Simulation summary

BaHgSe2 (space group Pnma) | r²SCAN+rVV10 | computed Eg^dir 1.14 eV [experimental value: BaHgSe2 (Pmc21): band gap 1.56 eV (optical diffuse reflectance spectroscopy)]